Calculated properties

With GGA-PBE, we obtain for La2EuRh2Te2 (space group R-3m) a formation energy of -1.22 eV per atom. Calculations on Cs7V2I5Br6 (space group C2/m) with r2SCAN+U yield a formation energy of -1.66 eV per atom. Calculations on K4LiO4Tl (space group I222, No. 23) with r2SCAN meta-GGA (remark: the crystal is unstable) yield an energy to give off O2 of 2.12 eV per molecule. With GGA-PBE, we obtain for MnRbS4V (space group I-4, No. 82) a theoretical least direct gap of 0.55 eV. With r2SCAN, averaged at 300 K, we obtain for BeGa2S4 (space group I-4) a mean hole mass of 0.85 mₑ. In experiments on B2Os (Pmmn), the bulk modulus is 343 GPa (equation of state). With r2SCAN meta-GGA, we obtain for ReB2-type B2Os a bulk modulus of 339 GPa. When S4V (C2/c) is measured, the volume is 20.99 Å³/atom (diffraction). With r2SCAN meta-GGA, we obtain for S4V (space group Cccm, No. 66) a volume of 22.9 Å³ per atom. With r2SCAN+rVV10, we obtain for Cs2HfP2 (space group Ibam, No. 72) a density of 4.59 g/cm³, an energy above competing phases of -18 meV/atom and a cohesive energy of 3.94 eV/atom. Calculations on half-Heusler HfPtPb (space group F-43m) with r2SCAN meta-GGA yield a bulk modulus of 139 GPa. With r2SCAN meta-GGA, we obtain for NiSe (space group R3m) a shear modulus of 52 GPa and a Young's modulus of 126 GPa. Calculations on Co2Cu2O11Y4 (space group P1, No. 1) with the learned potential PET-OMATPES, at its own relaxed structure and not DFT's yield a volume in a learned potential, at its own relaxed structure of 11.07 Å³ per atom, a formation energy in a learned potential, at its own relaxed structures of -2.456 eV per atom and an energy above rivals in a learned potential, at its own relaxed structures of 104 meV per atom. With HSE06 hybrid DFT, we obtain for Cs2Cu2SnSe4 (space group C222) a formation energy of -0.74 eV per atom. With r2SCAN meta-GGA, we obtain for Fe3Ir2 (space group P4/m) a volume of 13.2 Å³ per atom. Calculations on AuCl6CuK2 (space group I4/mmm, No. 139) with r2SCAN+rVV10 yield a net magnetic moment of 0.00 μB per atom. With r2SCAN meta-GGA, we obtain for AlNiSc (space group Imma, No. 74) a net magnetic moment of 0.00 μB per atom. With r2SCAN+rVV10, we obtain for NbRu3C (space group Pm-3m) a theoretical band gap of 0.00 eV. Calculations on B2Mg3N4 (space group P42/mcm, No. 132) with r2SCAN meta-GGA yield a density of 1.88 g/cm³ and a cohesive energy of 5.06 eV/atom. Calculations on IrO4V (space group P-421m, No. 113) with r2SCAN+rVV10 yield a volume of 10.1 Å³ per atom. Calculations on GeLi4O4 (space group P-1, No. 2) with HSE06 hybrid DFT yield a theoretical least direct gap of 5.00 eV. Calculations on HfPtSc (space group Fddd, No. 70) with GGA-PBE yield a density of 11.37 g/cm³, an energy above competing phases of 74 meV/atom, a cohesive energy of 6.14 eV/atom and a states at Fermi level of 1.08 per eV per atom. Calculations on F3FeNa (space group Cmcm, No. 63) with HSE06 hybrid DFT yield a theoretical band gap of 3.81 eV. Calculations on C2Gd6O5 (space group R-3m, No. 166) with r2SCAN meta-GGA yield a density of 8.68 g/cm³, an energy above competing phases of 25 meV/atom, a cohesive energy of 6.63 eV/atom and a states at Fermi level of 0.03 per eV per atom. Calculations on CrMnO5P (space group C2/c, No. 15) with r2SCAN+U yield a volume of 11.2 Å³ per atom. Calculations on BaLu2O4 (space group Cmcm) with r2SCAN meta-GGA yield an electronic permittivity by r2SCAN of 4.09. With r2SCAN+U, we obtain for Ca2OsVO6 (space group P21/c) a density of 6.15 g/cm³ and an energy above competing phases of 41 meV/atom. Calculations on Na4O5W (space group P4/n, No. 85) with GGA-PBE yield a theoretical least direct gap of 3.54 eV. Calculations on Ac6I10Ir (space group P-1, No. 2) with r2SCAN+rVV10 yield a largest atomic moment of 0.06 μB. Calculations on Lu5Na2O10Rb3 (space group P-1, No. 2) with r2SCAN meta-GGA yield a density of 7.22 g/cm³, an energy above competing phases of 54 meV/atom and a cohesive energy of 5.66 eV/atom. Calculations on Co2K2O5 (space group C2/m, No. 12) with r2SCAN+U yield a density of 3.10 g/cm³. With r2SCAN meta-GGA, we obtain for GaLaO6Y2 (space group P21, No. 4) a volume of 14.4 Å³ per atom. With r2SCAN+U, we obtain for infinite-layer FeO2Sr (space group P4/mmm, No. 123) a net magnetic moment of 0.00 μB per atom. With GGA-PBEsol, we obtain for Cs2S3Ti (space group Cmcm, No. 63) a density of 3.78 g/cm³.